First-principles data

We ran DFT-r2SCAN on CrB-type tantalum monoboride and found that its density of states within about 0.2 eV of the Fermi level is 0.195 states/eV per atom, its mean Fermi velocity is 6.882 10⁵ m/s, its Drude plasma energy (mean over directions) is 5.167 eV and its resistivity times mean free path, ρλ (mean over directions) is 14.32 10⁻¹⁶ Ω m².
We ran DFT-PBEsol on LaGe₂ (lanthanum digermanide) in I4/mmm and found that its density of states within about 0.2 eV of the Fermi level is 0.511 states/eV per atom and its mean Fermi velocity is 6.152 10⁵ m/s.
When W₂TiTa in P4/mmm is calculated with DFT-PBEsol, the density of states within about 0.2 eV of the Fermi level is 1.193 states/eV per atom, the mean Fermi velocity is 4.912 10⁵ m/s, the shear modulus (Hill average) is 66.41 GPa, the Young's modulus (Hill average) is 182.0 GPa, the elastic constant C11 is 324.4 GPa and the elastic constant C12 is 181.4 GPa.
When L12 PdCu3 in Pm-3m (-0.8% biaxial strain in the (001) plane) is calculated with WC, the density of states within about 0.2 eV of the Fermi level is 0.377 states/eV per atom.
When Mo (molybdenum) (biaxially strained by -1.6% in the (001) plane) is calculated with DFT-r2SCAN, the density of states within about 0.2 eV of the Fermi level is 0.569 states/eV per atom, the mean Fermi velocity is 8.422 10⁵ m/s, the Drude plasma energy (mean over directions) is 8.892 eV, the Drude plasma energy (in the basal plane) is 8.915 eV, the Drude plasma energy (along c) is 8.847 eV and the resistivity times mean free path, ρλ (mean over directions) is 6.031 10⁻¹⁶ Ω m². As measured, Mo (Im-3m) has a product of resistivity and mean free path of 7.7 10⁻¹⁶ Ω m² (film, 295 K, by Fuchs' model, Fuchs-Sondheimer fit of resistivity against thickness). As measured, unstrained Mo (Im-3m) has a plasma energy of 7.46 eV (by Drude fit to optical constants) and a plasma energy of 7.46 eV (Drude fit by eye to infrared optical constants).
We ran r²SCAN+rVV10 on hexagonal nickel(II) selenide and found that its density of states within about 0.2 eV of the Fermi level is 0.619 states/eV per atom and its mean Fermi velocity is 4.097 10⁵ m/s.
We ran DFT-r2SCAN on CaF2-type nickel disilicide (under 5 GPa pressure) and found that its density of states within about 0.2 eV of the Fermi level is 0.265 states/eV per atom, its mean Fermi velocity is 6.502 10⁵ m/s, its Drude plasma energy (mean over directions) is 5.281 eV and its resistivity times mean free path, ρλ (mean over directions) is 14.07 10⁻¹⁶ Ω m². In experiments on NiSi2 (Fm-3m) at ambient pressure, the plasma energy is 4.6 eV.
We ran DFT (LDA) on Heusler GaNi₂Ti in Fm3̄m and found that its density of states within about 0.2 eV of the Fermi level is 0.813 states/eV per atom and its mean Fermi velocity is 2.885 10⁵ m/s.